Simulation summary

A (010)-oriented surface of platinum palladium silicide PtPd₅Si₃ in Amm2 (5.6 Å slab) was studied in DFT-PBEsol, where its surface energy per unit area equals 1.77 J/m2.
A nanosheet of bismuth indium selenide BiInSe₃ in R3m (layer count 2) was studied in PBE0@PBE (remark: doubtful), where its E_vac − E_VBM equals 5.85 eV.
A neutral W antisite on the Se site (site 2 of 3) in NbWSSe₃ in P3m1 (calculated in a cell of 24 atoms) was studied in vdW-DF2, where its DOS near EF (about ±0.4 eV) equals 0.440 states/eV per atom.
As incorporated on the Se sublattice in Sc₄O₃Se₂S in C2 (1 of 8 replaced) was studied in DFT-PBE, where its lattice parameter a equals 10.10 Å, its unit-cell parameter b equals 5.995 Å, its c lattice constant equals 6.509 Å, its mean dopant-site bond length (CN = 4) equals 2.688 Å and its atomic volume change ΔΩ/Ω0 equals 0.046 %.
Bi incorporated on the Si sublattice (site 1 of 2) in 4H-silicon carbide (1 of 16 replaced) was studied in PBE+D3 (remark: doubtful: it includes the strain energy of another functional's geometry), where its substitution energy E_sub equals 7.22 eV.
Al2In2P2AsSb in Pmm2 was studied in PET-MAD-S 1.6+D3(BJ) (machine-learned potential), where its polycrystalline longitudinal sound velocity equals 4.891 km s⁻¹, its S-wave velocity of the polycrystalline material equals 2.664 km s⁻¹ and its Debye temperature from elastic constants equals 301.3 K.
Experiment gives SnTe (Fm-3m) a bulk modulus of 45.7 GPa (cubic, single crystal, 80 K, from single-crystal elastic constants). cubic tin(II) telluride was studied in r²SCAN+rVV10, where its K0 equals 46 GPa.
the alpha′-Ag₃In(111) surface in Pm3̄m (7.3 Å slab) was studied in r²SCAN+SOC, where its WF equals 4.33 eV.
In the lab, TiC (Fm-3m) shows a volume of 10.13 Å³/atom (diffraction). Within DFT-PBEsol, rock-salt titanium carbide in Fm3̄m is found to have an average volume per atom of 9.9 Å³ per atom.
Within DFT-PBE, the TiHfCN(110) surface in P4/mmm (6.7 Å slab) is found to have a DOS near EF (about ±0.2 eV) of 0.272 states/eV per atom.
Ta substituting for Zr (next to 6 N) in Zr3CN2 in P-3m1 (1 in 12) was studied in MACE-MPA-0 (machine-learned potential), where its substitution energy E_sub equals 1.57 eV.
Within DFT-r2SCAN, the strontium gold carbide Sr₂AuC in Cmcm is found to have a DOS near EF (about ±0.2 eV) of 0.598 states/eV per atom.
the L12 MnPt₃(111) surface (4.5 Å slab) was studied in DFT-PBEsol, where its DOS near EF (about ±0.2 eV) equals 1.121 states/eV per atom and its maximum local spin moment equals 3.941 μ_B.
Within DFT (LDA), Sc incorporated on the Zr sublattice in tetragonal zirconium oxysulfide (1 of 8 replaced) is found to have a theoretical widest gap in the density of states around EF of 0.907 eV and a theoretical HOMO-LUMO gap of 0.000 eV.
Br incorporated on the Cl sublattice in β-zirconium nitride chloride (1 of 8 replaced) was studied in DFT (LDA) (remark: doubtful: it includes the strain energy of another functional's geometry), where its substitution energy E_sub equals 0.31 eV.
Within DFT-PBE, a (110)-oriented surface of Fe-Co-Ni compound Fe₂CoNi in P4/mmm (8.1 Å slab) is found to have a magnetic moment per atom of 1.97 Bohr magnetons per atom.
Within DFT-PBEsol, the scandium vanadium tantalum oxide ScVTa₂O₈ in Imm2 is found to have a maximum local spin moment of 1.680 μ_B and a mixing energy relative to VTaO₄ and ScTaO₄ in the I41md structure of 23.88 meV per atom.
Neutral Li in an interstitial position in tetragonal germania (24-atom simulation cell, O-rich chemical potentials) was studied in RPBE (remark: doubtful: it includes the strain energy of another functional's geometry), where its defect formation energy equals 0.74 eV.
Within DFT-PBEsol, the TaGe₂Sb(112̄0) surface in R3m (3.7 Å slab) is found to have an E_vac − E_VBM of 4.91 eV.
Al incorporated on the Ga sublattice in Ta-Ga compound Ta₃Ga₂ in P4/mbm (1 of 12 replaced) was studied in DFT-PBE, where its DOS near EF (about ±0.4 eV) equals 0.356 states/eV per atom.
A nanosheet of MnPtSe₂S₂ was studied in DFT (LDA), where its maximum local spin moment equals 2.887 μ_B.
Within DFT (LDA), the Al₂B₃P₅(010) surface in Cm (3.4 Å slab) is found to have an E_vac − E_VBM of 5.84 eV.
the Zr₂AlN MAX phase(101̄0) surface (14.0 Å slab) was studied in PET-OMat-S (machine-learned potential), where its surface energy per unit area equals 1.97 J/m2.
Within PBE+D3, a nanosheet of ordered Bi₂S₀.₅Se₂.₅ (remark: doubtful) is found to have a conduction band minimum below the vacuum level of 4.95 eV.